Calculated properties

1. orthorhombic tungstic oxide [Pmmn], with -1% equibiaxial strain applied parallel to (100): DFT-PBEsol calculated largest energy gap near the Fermi level 0.568 eV, calculated energy gap between occupied and unoccupied states 0.568 eV; vs lab value: WO3 (P21/c): band gap = 2.8 eV (n-type)
2. MgCdTe2 [R3m], neutral Cd-on-Te antisite (next to 3 Cd and 1 Mg), under -2% of biaxial strain in the (0001) plane ({111} on the underlying cubic axes), 28-atom cell: AM05 calculated largest energy gap near the Fermi level 0.771 eV, calculated energy gap between occupied and unoccupied states 0.252 eV
3. cubic Li3NbS4 [P-43m]: HSEsol calculated largest energy gap near the Fermi level 3.777 eV, calculated energy gap between occupied and unoccupied states 3.777 eV
4. orthorhombic ordered AlP0.25As0.75 [Pmm2]: DFT-r2SCAN calculated largest energy gap near the Fermi level 1.653 eV, calculated energy gap between occupied and unoccupied states 1.653 eV
5. trigonal Ga5AlN6 [P3m1], phosphorus-on-nitrogen substitution (P_{N}) (site 2 of 6), 1 out of 24: DFT-PBE calculated largest energy gap near the Fermi level 1.308 eV, calculated energy gap between occupied and unoccupied states 1.308 eV
6. Cd2Zn2S3Se [P3m1]: PW91 calculated largest energy gap near the Fermi level 0.722 eV, calculated energy gap between occupied and unoccupied states 0.722 eV
7. monoclinic CuCrOS [Pm], neutral oxygen-site vacancy (V_{O}) (site 1 of 2), cell size N_atoms = 32: DFT-PBEsol calculated largest energy gap near the Fermi level 0.459 eV, calculated energy gap between occupied and unoccupied states 0.459 eV
8. cubic magnesium monoxide [Fm-3m], fluorine-on-oxygen substitution (F_{O}), dopant: F, 25%: DFT (LDA) calculated largest energy gap near the Fermi level 3.105 eV, calculated energy gap between occupied and unoccupied states 0.000 eV; vs lab value: undoped MgO (rock-salt, Fm-3m): band gap = 8.0 eV (approximate value)
9. Cs2MnS2 [Ibam], P substituting for S, 25% P: DFT-PBEsol calculated largest energy gap near the Fermi level 0.235 eV, calculated energy gap between occupied and unoccupied states 0.000 eV
10. 3C-gallium monophosphide, tellurium-on-phosphorus substitution (Te_{P}), 1 out of 27: DFT-PBE calculated largest energy gap near the Fermi level 1.378 eV, calculated energy gap between occupied and unoccupied states 0.000 eV; vs lab value: undoped GaP (zincblende, F-43m): band gap = 2.3 eV (300 K)
11. tetragonal cadmium dichloride [P-4m2], copper-on-cadmium substitution (Cu_{Cd}), 1 out of 8: DFT-HSE06 (remark: doubtful) calculated largest energy gap near the Fermi level 2.491 eV; vs lab value: undoped CdCl2 (phase not stated): band gap = 6.7 eV (35 K, approximate, onset of interband transition above exciton peak, reflectance)
12. Al4As3Sb [Cm], under +1.2% of biaxial strain in the (10-10) plane (on the ordered crystal's own axes): r2SCAN+rVV10 calculated largest energy gap near the Fermi level 0.753 eV, calculated energy gap between occupied and unoccupied states 0.753 eV
13. trigonal ordered Ge0.5Si0.5C [P3m1], neutral germanium-on-carbon antisite (Ge_{C}) (next to 4 Si), cell size N_atoms = 32: DFT-HSE06 calculated largest energy gap near the Fermi level 1.012 eV, calculated energy gap between occupied and unoccupied states 1.012 eV
14. triclinic silicon(IV) oxide [P1], phosphorus-on-oxygen substitution (P_{O}) (site 6 of 8), 1 out of 16: HSE06@PBE (remark: doubtful) calculated largest energy gap near the Fermi level 2.766 eV; vs lab value: undoped SiO2 (amorphous, fused silica): band gap = 8.9 eV
15. zinc-blende gallium monoarsenide: r2SCAN+rVV10 calculated largest energy gap near the Fermi level 1.033 eV, calculated energy gap between occupied and unoccupied states 1.033 eV; vs lab value: band gap = 1.4 eV (300 K)
16. tetragonal ordered Mg0.5Cd0.5O [P-4m2], aluminum-on-magnesium substitution (Al_{Mg}), 1 out of 8: DFT-PBEsol calculated largest energy gap near the Fermi level 0.949 eV, calculated energy gap between occupied and unoccupied states 0.000 eV
17. fluorite thorium oxide: DFT-HSE06 calculated largest energy gap near the Fermi level 6.117 eV, calculated energy gap between occupied and unoccupied states 6.117 eV; vs lab value: band gap = 5.75 eV
18. BiSbSTe2, lead-on-bismuth substitution (Pb_{Bi}) in a sheet, 1 out of 4: DFT-PBEsol (remark: doubtful: the moment doesn't fit the electron count, so bands are partly filled on this k-mesh) calculated largest energy gap near the Fermi level 0.587 eV, calculated energy gap between occupied and unoccupied states 0.000 eV
19. orthorhombic ordered Hf0.25Zr0.75O2 [Amm2], neutral oxygen-site vacancy (V_{O}) (site 6 of 6), cell size N_atoms = 24: HSE06@PBE calculated largest energy gap near the Fermi level 3.712 eV, calculated energy gap between occupied and unoccupied states 2.157 eV
20. hexagonal lithium bromide [P63/mmc], neutral lithium self-interstitial (Li_{i}), cell size N_atoms = 48: HSE06+D3(BJ) calculated largest energy gap near the Fermi level 5.755 eV, calculated energy gap between occupied and unoccupied states 0.000 eV, cell spin magnetic moment 1 Bohr magnetons, largest local magnetic moment (spin contribution) 0.006 Bohr magnetons; vs lab value: undoped LiBr (NaCl structure, Fm-3m): band gap = 7.95 eV
21. trigonal zinc silicon nitride [P3m1], germanium-on-nitrogen substitution (Ge_{N}) (next to 3 Si and 1 Zn), 1 out of 18: DFT-PBE calculated largest energy gap near the Fermi level 0.678 eV, calculated energy gap between occupied and unoccupied states 0.000 eV
22. MgCdZnTe3 [P3m1], neutral Cd vacancy, 24-atom cell: DFT-PBE (remark: doubtful: the moment doesn't fit the electron count, so bands are partly filled on this k-mesh) calculated largest energy gap near the Fermi level 0.991 eV, calculated energy gap between occupied and unoccupied states 0.000 eV
23. cubic ordered Sc0.25Al0.75N [Pm-3m], neutral hydrogen interstitial (H_{i}), cell size N_atoms = 32: DFT-PBEsol calculated largest energy gap near the Fermi level 1.957 eV, calculated energy gap between occupied and unoccupied states 0.000 eV
24. SnGe2SiO8 [Pmmm], neutral Sn-on-Ge antisite (site 2 of 2), 36-atom cell: HSE06@PBE calculated largest energy gap near the Fermi level 3.191 eV, calculated energy gap between occupied and unoccupied states 3.191 eV
25. orthorhombic Ba2TiSnO6 [Amm2], neutral barium-site vacancy (V_{Ba}), cell size N_atoms = 30: DFT-HSE06 calculated largest energy gap near the Fermi level 3.056 eV, calculated energy gap between occupied and unoccupied states 0.000 eV, largest local magnetic moment (spin contribution) 0.228 Bohr magnetons
26. monoclinic GeSiS2Se2 [C2], neutral silicon-site vacancy (V_{Si}), cell size N_atoms = 30: DFT-PBEsol calculated largest energy gap near the Fermi level 0.914 eV, calculated energy gap between occupied and unoccupied states 0.914 eV
27. monoclinic ordered In0.8Al0.2P [Cm]: DFT-HSE06 calculated largest energy gap near the Fermi level 1.749 eV, calculated energy gap between occupied and unoccupied states 1.749 eV; vs lab value: In0.8Al0.2P (P63mc): band gap = 1.8 eV (nanostructure, 300 K, broad cathodoluminescence peak assigned to the shell)
28. delafossite ScCuO2 [R-3m], neutral lithium interstitial (Li_{i}), cell size N_atoms = 28: DFT-PBEsol calculated largest energy gap near the Fermi level 2.016 eV, calculated energy gap between occupied and unoccupied states 0.000 eV; vs lab value: undoped ScCuO2 (3-layer polytype, R-3m): optical gap = 3.88 eV (powder, UV-vis absorption spectra)
29. GaAl6P7 [Cm], Ti substituting for Al (site 3 of 6), 1 in 18: HSE03 (remark: doubtful) calculated largest energy gap near the Fermi level 1.589 eV
30. trigonal ordered InSe0.75S0.25 [P3m1], aluminum-on-indium substitution (Al_{In}) (site 4 of 4), 1 out of 16: PBE0@PBE calculated largest energy gap near the Fermi level 1.734 eV, calculated energy gap between occupied and unoccupied states 1.734 eV
31. tetragonal HfGe5N8 [I-4], neutral hydrogen interstitial (H_{i}), cell size N_atoms = 28: DFT-PBE calculated largest energy gap near the Fermi level 1.091 eV, calculated energy gap between occupied and unoccupied states 0.000 eV
32. wurtzite lithium chloride: DFT-HSE06 calculated largest energy gap near the Fermi level 7.274 eV, calculated energy gap between occupied and unoccupied states 7.274 eV; vs lab value: LiCl (Fm-3m): band gap = 9.5 eV (approximate, exciton absorption not clearly separated, optical absorption)